## Ba4AuGa [P4/mmm]
LDA (VWN) results
computed band gap E_g: 0.00 eV

## Sc3S2 [R-3m], -1.2% uniaxial strain along [0001]
DFT-HSE06 results
computed band gap E_g: 0.00 eV

## ordered Mg0.2Hg0.8Se [I-4]
DFT-HSE06 results
computed band gap E_g: 0.55 eV

## MoCl6 [P-31m], at 0.5 GPa
rVV10 results
computed band gap E_g: 0.83 eV

## ZnCaBaAs2 [Cmc21]
LAK results
computed band gap E_g: 1.00 eV

## Ga2Se2Te [I41md], -4.5% biaxial strain in the (110) plane, other dimensions held
DFT-PBEsol results
computed band gap E_g: 1.21 eV

## Mg3CaSi2 [Pn-3m]
DFT-r2SCAN results
computed band gap E_g: 0.52 eV

## TaLaCa2O6 [R-3], -1.6% biaxial strain in the (0001) plane
DFT-HSE06 results
computed band gap E_g: 5.32 eV

## Al2TeSe4 [I4/m]
DFT-HSE06 results
computed band gap E_g: 2.23 eV

## Cd3BaTe4 [P4/mmm]
DFT-HSE06 results
computed band gap E_g: 0.00 eV

## Ge3SSe5 [P3m1]
rev-vdW-DF2 results
computed band gap E_g: 0.00 eV

## BaSi6N8O [Imm2]
TASK results
computed band gap E_g: 5.89 eV

## ordered Ta0.5Nb0.5SiP [P4mm]
vdW-DF-cx results
computed band gap E_g: 0.00 eV

## PbW6Ge2P3 [Cmm2]
DFT-HSE06 results
computed band gap E_g: 0.00 eV

## Al2Se3 (dialuminum triselenide) [R-3]
DFT-HSE06 results
computed band gap E_g: 1.95 eV
experiment: Al2Se3 (defect wurtzite, P63mc): band gap 3.1 eV (300 K)

## HfRb2Br4I2 [C2/m], -2.4% uniaxial strain along [010]
DFT-HSE06 results
computed band gap E_g: 3.87 eV

## CaGa2O4 (monocalcium gallate) [Cmcm]
DSH results
computed band gap E_g: 5.63 eV

## ordered In0.5Ga0.125Al0.375As [I-4m2]
DFT (LDA) results
computed band gap E_g: 0.21 eV

## ordered Ge0.25Si0.75 [P-4m2], at 1.5 GPa
GW (G0W0 from PBE) results
computed band gap E_g: 0.77 eV

## Ga3Al2N4P [Cm], +1% biaxial strain in the (010) plane
DFT-HSE06 results
computed band gap E_g: 1.03 eV

## ordered MgSe0.5Te0.5 [P3m1]
DFT-PBEsol results
computed band gap E_g: 1.70 eV

## PbGe4C [P3m1]
HSEsol results
computed band gap E_g: 0.00 eV

## ordered Na0.5Li1.5BF5 [C2/m], +0.5% biaxial strain in the (001) plane
DFT-HSE06 results
computed band gap E_g: 9.55 eV

## CuSrAs [P63/mmc]
DFT-PBEsol results
computed band gap E_g: 0.00 eV

## RuTaP [F-43m]
DFT-HSE06 results
computed band gap E_g: 1.25 eV

## InLi2BS4 [I-4]
DD-RSH-CAM results
computed band gap E_g: 4.81 eV

## trigonal elemental selenium
r²SCAN+rVV10 results
computed band gap E_g: 1.05 eV
experiment: band gap 1.8 eV (grey (trigonal))

## AlNb2C [R-3m], +3% biaxial strain in the (0001) plane
rMS-RPBEl results
computed band gap E_g: 0.00 eV
experiment: unstrained AlNb2C (P63/mmc): band gap 0 eV (a metal, no gap)

## ordered SrMo0.5W0.5O3 [P-1]
PBEsol+DMFT results
computed band gap E_g: 0.00 eV

## InCo2B2 [Cmmm]
rVV10 results
computed band gap E_g: 0.00 eV

## BeTe [F-43m], -0.75% uniaxial strain along [110]
DFT-HSE06 results
computed band gap E_g: 2.60 eV
experiment: unstrained BeTe (zinc blende, F-43m): band gap 2.8 eV (300 K, indirect, optical reflection)

## In3Ga2B2As7 [R3m]
N12 results
computed band gap E_g: 0.00 eV